When HfZr$_2$S$_3$Se$_3$ (space group R3) (-1.5% uniaxial deformation along [11$\bar{2}$0]) is calculated with rev-vdW-DF2, the hole mass (harmonic mean over directions) is 0.279 m_e, the energy relative to the unstrained cell is 2.029 meV/atom and the uniaxial stress, positive in tension is -1.768 GPa. We ran r2SCAN on NaPtTl2F6 (space group I4/mmm) and found that its density is 7.754 g/cm³, its mean distance to the nearest neighbour is 2.256 Å, its lattice constant a is 5.944 Å and its mean distance from the Pt site to its 6 nearest neighbours is 2.079 Å. When HfZrIrCo (space group F$\bar{4}$3m) is calculated with PBEsol+DMFT (remark: not the ground state), the calculated band gap is 0.00 eV. We ran HSE06 on InGa$_4$AlP$_6$ (space group Pmm2) (+2% uniaxial deformation along [001]) and found that its mean electron mass is 0.39 electron masses. When UBiTe (space group P4/nmm) (under biaxial strain of +2% in the (001) plane) is calculated with PBEsol, the lattice constant a is 4.430 Å, the lattice constant c is 8.840 Å, the density is 11.00 g/cm³, the mean distance to the nearest neighbour is 3.121 Å, the shortest distance from Te to its first shell of neighbours is 3.116 Å and the longest distance from Te to its first shell of neighbours is 3.201 Å. Measurements on unstrained UBiTe (ZrSiS type, P4/nmm) find a = 4.434, c = 9.157 Å. When CaFeIrGe2 (space group I-4m2) is calculated with HSE06, the net moment is 0.43 μB per atom. We ran r2SCAN on Co$_5$Cu (space group P$\bar{6}$m2) and found that its energy of formation is 0.04 eV per atom. When Ac$_2$HfN$_2$S$_2$ (space group I4/mmm) (+1.5% uniaxial deformation along [001]) is calculated with HSE06, the calculated smallest direct gap is 2.029 eV, the hole mass (harmonic mean over directions) is 0.376 m_e, the energy relative to the unstrained cell is 1.890 meV/atom and the uniaxial stress, positive in tension is 2.035 GPa. We ran PBEsol on platinous sulfide (space group P4$_2$/m) (sheared by +1.5% between the [100] and [001] axes) and found that its energy relative to the unstrained cell is 0.518 meV/atom and its shear stress is 0.657 GPa. When BaCuTeO$_6$ (space group P312) is calculated with GAM, the volume is 15.4 Å³ per atom. When Al$_5$AgSeS$_7$ (space group R3m) is calculated with PBEsol, the energy of formation is -0.98 eV per atom. We ran r2SCAN on BaSrLi$_2$P$_2$ (space group P$\bar{3}$m1) and found that its mean electron mass is 0.51 electron masses. We ran r2SCAN+SOC on MgZn$_3$Hg$_2$S$_6$ (space group P1) (remark: doubtful: it includes the strain energy of another functional's geometry) and found that its energy of formation is -0.85 eV per atom. When Ti$_2$N$_2$Te (space group P$\bar{3}$m1) is calculated with r2SCAN, the bulk modulus is 128 GPa. We ran HSE12s on C$_2$Sb$_2$O$_6$S$_2$ (space group C2/c) (at a pressure of 6 GPa) and found that its calculated band gap is 2.44 eV. We ran MS1 on Cu$_4$Zn$_5$ (space group I4/mmm) (remark: doubtful: it includes the strain energy of another functional's geometry) and found that its energy of formation is -0.09 eV per atom. We ran PET-OMat-S (machine-learned potential) on triiron silicide (space group Fm$\bar{3}$m) and found that its volume is 10.9 Å³ per atom. In experiments on it, the volume is 11.24 Å³/atom (diffraction). When MgCd$_3$Se$_4$ (space group C2/m) (+1% uniaxial deformation along [100]) is calculated with HSE06, the calculated smallest direct gap is 0.884 eV, the energy relative to the unstrained cell is 0.530 meV/atom and the uniaxial stress, positive in tension is 0.870 GPa. We ran rev-vdW-DF2 on tetraiodomethane (space group Fdd2) and found that its energy of formation is 0.20 eV per atom. When Na$_2$BaSrB$_2$O$_6$ (space group Cm) (under biaxial strain of +1% in the (100) plane) is calculated with r2SCAN (remark: doubtful), the hole mass (harmonic mean over directions) is 2.367 m_e. When Mg$_3$Hg$_2$Zn$_3$S$_8$ (space group P3m1) is calculated with HSE06, the energy of formation is -0.96 eV per atom. We ran LAK on Zr2VAg (space group P4/mmm) and found that its density of states within about 0.2 eV of the Fermi level is 1.043 states/eV per atom and its mean Fermi velocity is 2.897 10⁵ m/s. When K2NiF4-type dicalcium germanate is calculated with HSE06, the volume is 11.7 Å³ per atom. As measured, Ca2GeO4 (Pnma) has a volume of 14.46 Å³/atom (295 K, diffraction). We ran LDA on Pt3PdS8 (space group R-3m) and found that its hole mass (harmonic mean over directions) is 0.969 m_e.